Q: What does MACE-MPA-0 (machine-learned potential) give for monoclinic CoMnO7V2 (space group C2, No. 5) (ε_[010] = -1.5%, uniaxial)?
A: The E_strained − E_unstrained is 0.709 meV/atom and the uniaxial normal stress (compression negative) is -1.116 GPa.

Task: estimate the mBJ result for monoclinic GeO6SiZr (space group P2, No. 3).
Answer: calculated band gap 6.48 eV

Task: estimate the PBE result for orthorhombic AsHfPV (space group Imm2, No. 44) (lattice fixed to that of TaVAsP).
Answer: average nearest-neighbor distance 2.473 angstrom and ⟨d⟩ from the Hf site to its 6 NNs 2.604 angstrom

Q: What does PBE give for CuInSSe (space group R3m) (-1% uniaxial strain along [11-20])?
A: The average volume per atom is 23.4 Å3/atom.

Task: estimate the Stillinger-Weber (force field) result for trigonal Cd2HgTe3 (space group P3m1, No. 156) (sheared by +0.75% between the [1-100] and [11-20] axes).
Answer: E_strained − E_unstrained 0.115 meV/atom and shear stress 0.135 GPa

Task: estimate the HSE06 result for tetragonal Au2GeS4Zn (space group I-42m, No. 121) (lattice fixed to that of Au2ZnSnS4).
Answer: calculated direct gap Eg,dir 0.470 eV

Q: What does GW (G0W0@PBE) give for tetragonal HfO8SiTiZr (space group I-4m2, No. 119) (+2% equibiaxial strain in (110), other strain components zero)?
A: The calculated direct gap Eg,dir is 5.599 eV.

Task: estimate the vdW-DF-C09 result for moissanite-6H (CSi) (relaxed from P63mc) (remark: doubtful: it includes the strain energy of another functional's geometry).
Answer: energy relative to the R3m phase -0.61 meV/atom

Task: estimate the MACE-MPA-0 (machine-learned potential) result for orthorhombic O5Sb2 (space group Cmmm, No. 65).
Answer: average volume per atom 14.2 Å3/atom
As measured, O5Sb2 (C2/c) has a volume of 11.37 Å³/atom (diffraction).

Task: estimate the MACE-MPA-0 (machine-learned potential) result for orthorhombic HfSe4Sn (space group Imma, No. 74).
Answer: E_f -0.82 eV per atom

Q: What does GFN1-xTB (tight binding) give for zinc-blende AlP (space group F-43m)?
A: The average volume per atom is 21.5 Å3/atom.

Q: What does r²SCAN+rVV10 give for face-centered cubic Pd?
A: The average volume per atom is 14.8 Å3/atom.
In experiments on it, the volume is 14.71 Å³/atom (diffraction).